First-principles data

Formula & Space group & System & Method & Remark & Result & measured \\
\hline
Co₃RuPd₄Si₄ & I4̄2m, No. 121 & - & HSE06 hybrid DFT & - & theoretical band gap 0.00 eV & - \\
WMoO₆ & R3m, No. 160 & at 8 GPa & N12 & - & theoretical smallest direct gap 1.831 eV & - \\
CaAuSi & P4/nmm, No. 129 & at the lattice parameters of CaRhSi & HSE06 hybrid DFT & - & theoretical band gap 0.00 eV & - \\
AuBiOTe & Cmme, No. 67 & - & GGA-PBEsol & without LO-TO splitting & highest zone-center phonon 369 cm⁻¹ & - \\
Fe4Co5 & I4/mmm & - & EAM (force field) & - & lowest optical phonon at the zone centre (negative if imaginary) 146.2 cm⁻¹ & - \\
KAgSiF6 & P312 & - & PET-MAD-S 1.6 (machine-learned potential) & - & formation energy -2.93 eV per atom & - \\
NbNi₂Zn₃ & P4/mmm, No. 123 & - & HSE06 hybrid DFT & - & density of states within about 0.2 eV of the Fermi level 0.350 states/eV per atom & - \\
TiTa₄ & R3̄m, No. 166 & - & r²SCAN+SOC & - & density of states within about 0.2 eV of the Fermi level 1.490 states/eV per atom & - \\
TiNb₂Mn₃ & P4/mmm, No. 123 & uniaxial strain ∥ [100]: -0.5% & GGA-PBEsol & - & lowest optical phonon at the zone centre (negative if imaginary) 98.95 cm⁻¹ & - \\
AgIn3Ga2S4Se4 & P-4 & - & HSE06 hybrid DFT & - & theoretical band gap 1.27 eV & - \\
MgCu₂SiO₃Se & Cm, No. 8 & - & r2SCAN meta-GGA & doubtful & hole mass (harmonic mean over directions) 1.264 m_e & - \\
AgMnSe₂ & I4̄2d, No. 122 & - & HSE06 hybrid DFT & not the ground state & magnetic moment 0.25 μB per atom & - \\
La₆Cu₃Ni & Amm2, No. 38 & ε = +1% along [010], all other strain components zero & r2SCAN meta-GGA & - & mean distance to the nearest neighbour 3.068 Å; shortest distance from Ni to its first shell of neighbours 3.013 Å; longest distance from Ni to its first shell of neighbours 3.177 Å & - \\
Mo₃Cr & Pm3̄n, No. 223 & - & GGA-PBEsol & - & density of states within about 0.2 eV of the Fermi level 0.648 states/eV per atom; shear modulus (Hill average) 114.9 GPa; Young's modulus (Hill average) 302.6 GPa; elastic constant C11 538.3 GPa; elastic constant C12 143.8 GPa; elastic constant C44 78.76 GPa & - \\
Mo₂O₂I₇Br & P1, No. 1 & - & r²SCAN+rVV10 & doubtful: this method may have relaxed the cell to another structure than the given one & bulk modulus 20 GPa & - \\
CrNi₂ & Cmcm, No. 63 & - & r²SCAN+rVV10 & - & formation energy 0.11 eV per atom & - \\
HfTi2Fe3Al6 & Imm2 & - & GGA-PBEsol & - & lowest optical phonon at the zone centre (negative if imaginary) 95.29 cm⁻¹ & - \\
BaMnGe & P4/nmm, No. 129 & - & PET-OMat-S (machine-learned potential) & without LO-TO splitting & highest zone-center phonon 241 cm⁻¹ & - \\
ZrFe3Co2 & Imm2 & - & r2SCAN meta-GGA & doubtful: the cell and its end members may not have kept one structure & energy of mixing from ZrCo5 and ZrFe5 in the F-43m structure -42.00 meV/atom & - \\
Sn₂CuIn & P4/mmm, No. 123 & - & PET-OMAD-S (machine-learned potential) & doubtful: it relaxed to a cell whose proportions differ from the given one's by over 8%; without LO-TO splitting & highest zone-center phonon 137 cm⁻¹ & - \\
indium orthotantalate & C2/m, No. 12 & - & PET-MAD-S 1.6 (machine-learned potential) & - & volume 14.2 Å³ per atom & InTaO4 (P2/c): volume = 11.98 Å³/atom (diffraction) \\
zinc-blende gallium(III) antimonide & F4̄3m, No. 216 & (111) plane strained biaxially by +2.4%, remaining dimensions unchanged & r2SCAN meta-GGA & - & energy relative to the unstrained cell 13.02 meV/atom; mean in-plane stress, positive in tension 2.809 GPa & - \\
Ca₂Sc₂O₅ & C2/m, No. 12 & - & GGA-PBEsol & - & bulk modulus 143 GPa & - \\
MgPtO₃ & Cmcm, No. 63 & - & HSE06 hybrid DFT & - & theoretical band gap 3.39 eV & - \\
La₂Zn₂PSbO₂ & P4mm, No. 99 & uniaxial strain ∥ [100]: +3% & r²SCAN+SOC & doubtful: the gap is so narrow that the bands may be crossed or inverted & theoretical band gap 0.03 eV & - \\
BeCu₂GeSe₄ & I4̄, No. 82 & - & r2SCAN meta-GGA & - & density 5.376 g/cm³; mean distance to the nearest neighbour 2.304 Å; lattice constant a 5.504 Å; lattice constant c 10.70 Å; mean distance from Se to its 4 nearest neighbours 2.363 Å & - \\
NbCuAg & P6₃/mmc, No. 194 & - & WC & - & theoretical band gap 0.00 eV & - \\
Mg₂STe & P3m1, No. 156 & - & r2SCAN meta-GGA & - & volume 27.9 Å³ per atom & - \\
LaPtAs & I4₁md, No. 109 & under biaxial strain of -1.5% in the (110) plane & r2SCAN meta-GGA & - & volume 22.4 Å³ per atom & - \\
Ba₂MgInZn₂Ga₄ & C222, No. 21 & - & GGA-PBEsol & - & volume 23.0 Å³ per atom & - \\
Na₂CuAg₃Cl₆ & C2, No. 5 & under biaxial strain of -2.4% in the (100) plane & GGA-PBEsol & - & energy relative to the unstrained cell 2.228 meV/atom; mean in-plane stress, positive in tension -0.530 GPa & - \\
Pd₃In & Pm3̄m, No. 221 & (111) plane strained biaxially by +1.5%, remaining dimensions unchanged & r2SCAN meta-GGA & - & lowest optical phonon at the zone centre (negative if imaginary) 108.4 cm⁻¹ & - \\